Crystal	Symmetry	System	Method	Result	expt.
orthorhombic ScWN$_3$	Pmc2$_1$	-	r2SCAN meta-GGA	ρ 7.563 g/cm^3; average distance from each atom to its closest neighbor 1.910 angstrom; a-axis lattice constant 3.472 angstrom; b lattice parameter 5.811 angstrom; lattice parameter c 5.894 angstrom; mean distance d$_{avg}$ of the 8 nearest atoms from the Sc site 2.395 angstrom	-
T′-lanthanum cuprate	-	(001) in-plane biaxial strain of +2%	DFT (PBEsol)	mean atomic volume 14.4 Å3/atom	unstrained La2CuO4 (Cmce): volume = 13.58 Å³/atom (diffraction)
rhombohedral zirconium monophosphide (ZrP)	R3m	-	r2SCAN meta-GGA	D(E) averaged from about 0.2 eV below to about 0.2 eV above E$_F$ 0.225 states/eV per atom; ⟨v$_F$⟩ 3.538 10⁵ m/s; free-carrier plasma energy averaged over all directions 1.947 eV; intraband plasma frequency ω$_p$ (E ∥ ab) 2.169 eV; c-axis Drude plasma frequency 1.400 eV; orientation-averaged ρλ product 47.94 10⁻¹⁶ Ω m²	-
Mn4Pd3Ni	P4/mmm	-	DFT (PBEsol)	formation energy per atom -0.04 eV per atom	-
HfZr3C4	Pm-3m	-	DFT (PBEsol)	mean atomic volume 12.6 Å3/atom	-
rhombohedral AlBAs$_2$	R3m	under 10 GPa pressure	PBE0	calculated minimum direct band gap 2.298 eV	-
hexagonal Nb$_2$ZnC	P6$_3$/mmc	(10$\bar{1}$0) in-plane biaxial strain of +1%	DFT (PBEsol)	calculated band gap 0.00 eV	-
tetragonal Ba$_2$InO$_3$Cl	P4/nmm	-	vdW-DF-C09	mean atomic volume 19.1 Å3/atom	-